DFT results

With EAM (force field), we obtain for Au3Ag3Al2 (P-62m) an average volume per atom of 17 Å^3/atom. Calculations on BiSCl (P21/m) with MACE-MPA-0+D3(BJ) (machine-learned potential) yield an average volume per atom of 29 Å^3/atom. In experiments on BiSCl (Pnma), the volume is 25.79 Å³/atom (diffraction). Calculations on La2O3 (R-3c) with GGA-PBEsol yield an average volume per atom of 17 Å^3/atom. Experiment gives La2O3 (Ia-3) a volume of 18.62 Å³/atom (diffraction). Calculations on Ca2CdSeO6 (R-3) with GGA-PBEsol yield an average volume per atom of 12 Å^3/atom. Calculations on Ti2RhPtGe2 (P-6m2) with r²SCAN yield an average volume per atom of 15 Å^3/atom. With HSE, we obtain for Y2Cu2GeSn (P3m1) an average volume per atom of 20 Å^3/atom. With HSEsol, we obtain for NiCuSb2 (P-3m1) (-1% biaxial strain in the (11-20) plane) an average volume per atom of 17 Å^3/atom. When unstrained NiCuSb2 (P-3m1) is measured, the volume is 18.26 Å³/atom (diffraction). Calculations on ScSbTi4O11 (Cm) with GGA-PBEsol yield an average volume per atom of 12 Å^3/atom. With r²SCAN, we obtain for Au2Cd (Immm) an average volume per atom of 18 Å^3/atom. With GGA-PBEsol, we obtain for AlGa3Te4 (Pm-3m) an average volume per atom of 24 Å^3/atom. Calculations on CSi3 (C2/m) with GFN1-xTB (tight binding) yield an average volume per atom of 16 Å^3/atom. With MACE-MPA-0 (machine-learned potential), we obtain for Ba3Y4O9 (R3) an average volume per atom of 18 Å^3/atom.